Simulation summary

Formula & Symmetry & Functional & Theoretical band gap [eV] & experimental value \\
\hline
Sc8Ru7Te2 & Pma2 & r2SCAN & 0.00 & - \\
β-hafnium nitride bromide & - & DD-r2SCANH with spin-orbit coupling & 3.29 & - \\
K2ZnZrSe4 & Pmn21 & r2SCAN+rVV10 & 1.02 & - \\
Li2TiN2 & P-3m1 & HSE06 & 1.90 & - \\
W5Re2O22 & C2 & r2SCAN+U+rVV10 & 2.53 & - \\
defect chalcopyrite zinc aluminum telluride & - & HSE06 & 2.44 & - \\
BiAs3O6 & Pc & HSE06 & 4.65 & - \\
Li3CuMgBeAl4Se2S8 & P1 & HSE06 & 4.11 & - \\
Se2S & C2 & HSE06 & 2.87 & - \\
BaBi2O6 & P63/mcm & HSE06 & 2.83 & BaBi2O6 (PbSb2O6 type, P-31m): band gap 1.93 eV \\
Tl2Si4O9 & P63/m & HSE06 & 4.35 & - \\
GdAgGe28Te6Se24 & Pm & r2SCAN & 0.83 & - \\
Y2Bi12HfRuO24 & R-3 & HSE06 & 2.27 & - \\
Li2Cu2Mg2PH4Cl9 & P1 & HSE06 & 4.17 & - \\
Ca3Mg3Te2O12 & P1 & HSE06 & 5.13 & - \\
ordered Ga0.25Al0.75N & Cm & HSE06 & 4.89 & Ga0.25Al0.75N (alloy, wurtzite, P63mc): band gap 5.25 eV (film, 300 K, deep-UV photoluminescence) \\
RbHgF3 & Pnma & HSE06 & 3.91 & - \\
Sr3SnO & R-3m & HSE06 & 0.97 & - \\
Bi8Al2CrSi9O36 & Pm & r2SCAN & 1.76 & - \\
In3SbSe3 & Pm & G0W0 with spin-orbit coupling & 1.19 & - \\
Sb2TeSe2 & P-3c1 & r2SCAN+D4 & 0.87 & - \\
PbSnSe2 & Amm2 & HSE06 & 0.84 & - \\
Rb2ZnSiH6 & R-3m & DD-RSH-CAM with spin-orbit coupling & 6.00 & - \\
Cu2S3 & C2 & HSE06 & 0.93 & - \\